Task: estimate the RPBE against the same mixture result for hexagonal YTiB₄ (P6/mmm, #191) (compare: mixture).
Answer: energy above the competing-phase mixture (RPBE) 24 meV per atom

Task: estimate the HSE06 result for triclinic CuCrF₆ (P1̄, #2).
Answer: E_f -2.3 eV per atom

Task: estimate the r2SCAN+U result for monoclinic RbMnO₂ (C2/c, #15).
Answer: volumetric mass density 3.32 g/cm^3

Q: What does r2SCAN give for orthorhombic Fe₂MnSn (Cmcm, #63)?
A: The largest atomic magnetic moment is 3.44 μ_B, the magnetization is 1.72 T, the spin polarization ratio at the Fermi energy (absolute value) is 48 % and the ferromagnetic stabilization energy relative to the lowest competing magnetic order is 14 meV per magnetic atom.
Measurements on Fe2MnSn (P63/mmc) find a saturation moment per atom of 1.468 μB (polycrystal, 10 K).

Task: estimate the r2SCAN result for LiSb(BO3)2 (Pc).
Answer: E_f -2.2 eV per atom

Task: estimate the PBE result for tetragonal CrHf₂O₆ (P4₂/mnm, #136).
Answer: volumetric mass density 7.92 g/cm^3, E_compound − E_competing phases 113 meV per atom, crystal binding energy relative to isolated atoms 6.80 eV per atom and density of states at the Fermi energy 0.35 per eV per atom

Q: What does r2SCAN+rVV10 give for rhombohedral Li₈PaO₆ (R3̄, #148)?
A: The calculated energy band gap is 1.3 eV.

Task: estimate the r2SCAN+rVV10 result for monoclinic W₃TeSe₅ (C2/m, #12).
Answer: volumetric mass density 9.18 g/cm^3, E_compound − E_competing phases 16 meV per atom and crystal binding energy relative to isolated atoms 5.09 eV per atom

Q: What does PBE give for tetragonal MnRh₃As (P4/nmm, #129)?
A: The V/N is 15 A^3/atom.

Task: estimate the PBEsol, harmonic result for monoclinic Li₅CSe₂ (C2/m, #12).
Answer: lowest zone-centre optic phonon wavenumber calculated with PBEsol (negative when imaginary) -81 1/cm, PBEsol maximum zone-center phonon frequency without the nonanalytic term 1877 1/cm, minimum phonon wavenumber over wave vectors that double the unit cell (DFT-PBEsol, negative when imaginary) -112 1/cm, PBEsol minimum phonon frequency ω_min (negative if imaginary, otherwise set to 0) -112 1/cm and upper edge of the PBEsol phonon spectrum 1879 1/cm

Q: What does PBE give for hexagonal MnPtAl (P6₃/mmc, #194)?
A: The volumetric mass density is 10.40 g/cm^3, the E_compound − E_competing phases is 68 meV per atom, the crystal binding energy relative to isolated atoms is 4.92 eV per atom and the density of states at the Fermi energy is 0.56 per eV per atom.

Q: What does PBE give for tetragonal SrNiBN (P4/nmm, #129)?
A: The volumetric mass density is 5.31 g/cm^3, the E_compound − E_competing phases is 14 meV per atom, the crystal binding energy relative to isolated atoms is 5.21 eV per atom and the density of states at the Fermi energy is 0.10 per eV per atom.